Simulation summary

Compound	Space group	Case	measured	Theory	Remark	Result
beta-InSe	P63/mmc	at 1 GPa	-	DFT (LDA)	-	lowest optical phonon at the zone centre (negative if imaginary) 22.04 cm⁻¹
Al3 Fe4	I4/mmm	-	-	PET-OMat-S (machine-learned potential)	-	lowest optical phonon at the zone centre (negative if imaginary) 129.0 cm⁻¹
Al3 In2 N7 Sc2	I4/mmm	+0.75% biaxial strain parallel to (001)	-	DFT (r2SCAN)	-	calculated smallest direct gap 1.181 eV
CH3SiNO	Pnma	4 GPa	-	MACE-MPA-0+D3(BJ) (machine-learned potential)	without LO-TO splitting	top optical phonon 2440 cm⁻¹
TaTiCo4Al2	P4/mmm	-	-	WC	-	density of states within about 0.2 eV of the Fermi level 0.577 states/eV per atom; spin polarisation near the Fermi level 42.88 %; largest spin moment on one atom 0.716 μB
Mn2 Ni1 Pd1	P4/nmm	-	-	PET-OMat-S (machine-learned potential)	not the ground state	bulk modulus 189 GPa
β-CuCNS	P63mc	[11-20] axis strained uniaxially by -1.5%	unstrained CuCNS (Pbca): volume 16.53 Å³/atom (diffraction)	hybrid DFT (HSE06)	-	volume 18 Å³ per atom
C4F4S3	P-1	-	-	rVV10	without LO-TO splitting	top optical phonon 1465 cm⁻¹
As4 H4 In4 K1 Rb3	R3m	-	-	PET-OMAD-S (machine-learned potential)	-	lowest optical phonon at the zone centre (negative if imaginary) 39.79 cm⁻¹
tungsten(IV) oxide (WO2)	Fm-3m	-	-	vdW-DF2	-	elastic constant C44 75.96 GPa; Poisson's ratio (Hill average) 0.388
Cu2 La1 Na1 Sb2	P-3m1	-	-	DFT (r2SCAN)	-	density of states within about 0.2 eV of the Fermi level 0.112 states/eV per atom
cadmium diarsenide (CdAs2)	I4122	+1.6% biaxial strain parallel to (100)	-	DFT (r2SCAN)	-	volume 26 Å³ per atom
C5 Mo1 Si4	R3m	+1% biaxial strain parallel to (0001)	-	MACE-MPA-0 (machine-learned potential)	-	energy relative to the unstrained cell 2.926 meV/atom; mean in-plane stress, positive in tension 4.244 GPa
Al6 Ni1 Ti1	C2/m	10 GPa	-	DFT (r2SCAN)	-	volume 14 Å³ per atom
Cl4 Mg1 Mn1	P2/m	-	-	r2SCAN+rVV10	-	net moment 0.8 μB per atom
C11H15CuCl2N2O2	P1	at the lattice parameters of C11H15AuCl2N2O2	-	HSE06+D3(BJ)	-	calculated band gap 1.5 eV
87R-carborundum	R3m	[1-100] axis strained uniaxially by +1.5%	-	DFT-PBEsol	-	energy relative to the unstrained cell 3.317 meV/atom; uniaxial stress, positive in tension 6.836 GPa
As1 Br2 Pb4 Sb1	I-4m2	+1.5% biaxial strain parallel to (001)	-	DFT (r2SCAN)	-	volume 34 Å³ per atom
diplatinum silicide (Pt2Si)	P63/mmc	-	Pt2Si (α, ZrH2 type, I4/mmm): density 15.196 g/cm³ (at 34 at.% Si, X-ray density)	DFT (r2SCAN)	-	density 15.45 g/cm³; mean distance to the nearest neighbour 2.494 Å; lattice constant a 4.036 Å; lattice constant c 6.374 Å; mean distance from the Pt site to its first shell of neighbours 2.822 Å
hafnium triselenide (HfSe3)	P21/m	[100] axis strained uniaxially by +2%	-	r2SCAN+D3(BJ)	-	energy relative to the unstrained cell 2.576 meV/atom; uniaxial stress, positive in tension 1.767 GPa
Ag4 Fe2 S1 Se7 Sn2	Pm	-	-	PBEsol+SOC	-	density of states within about 0.4 eV of the Fermi level 0.391 states/eV per atom; largest spin moment on one atom 3.169 μB; largest orbital moment on one atom, in size 0.113 μB
Cr1 Pt4	P-1	-	-	DFT (LDA)	-	net moment 0.0 μB per atom
Fe14 Mn1 Si1	Cmmm	[100] axis strained uniaxially by +1.5%	-	SOGGA	-	density of states within about 0.4 eV of the Fermi level 1.013 states/eV per atom; spin polarisation near the Fermi level 27.13 %; largest spin moment on one atom 2.271 μB
Cd1 O10 V4	Amm2	+1.5% strain along [001], no Poisson relaxation	-	DFT (r2SCAN)	-	mean distance to the nearest neighbour 1.760 Å; shortest distance from Cd to its first shell of neighbours 2.215 Å; longest distance from Cd to its first shell of neighbours 2.218 Å